* chalcopyrite CuSe2Tl: PBEsol E_form -0.21 eV atom⁻¹; vs experimental value: formation enthalpy -97.22 kJ/mol, or -0.2519 eV/atom (298 K, EMF with liquid electrolyte)
* ordered TiS1.5Se0.5 in Pm: TPSS calculated VBM–CBM gap 0.00 eV
* PbLaO2F in P21/m: LDA (remark: doubtful: it includes the strain energy of another functional's geometry) E_form -3.01 eV atom⁻¹
* K2OsO2Br2Cl2 in Fmmm: MS0 E_form -1.26 eV atom⁻¹
* Ta2Ru in P4/mmm: r2SCAN density of states within about 0.2 eV of the Fermi energy 0.763 states/eV per atom, orientationally averaged unscreened plasma frequency 3.933 eV, ħω_p,ab 4.379 eV, c-axis Drude plasma frequency 2.838 eV, direction-averaged ρλ 13.05 10⁻¹⁶ Ω m², in-plane ρλ product 10.40 10⁻¹⁶ Ω m²
* Al2CuNi in I-4m2: PBEsol+DMFT largest long-lived d-shell local moment in the paramagnetic state 0.033 μB, maximum short-time (τ = 0) d-shell moment 0.952 μB, ratio of the quasiparticle effective mass to the band mass 1.093
* CsF4K2Tl in Cm: LDA mean atomic volume 20.5 Å³/atom
* AuGa2SnSr in Imm2: PBEsol unit-cell parameter a 4.323 Å, length of lattice vector b 4.645 Å, c 11.29 Å, volumetric mass density 7.954 g/cm^3, average nearest-neighbour interatomic distance 2.761 Å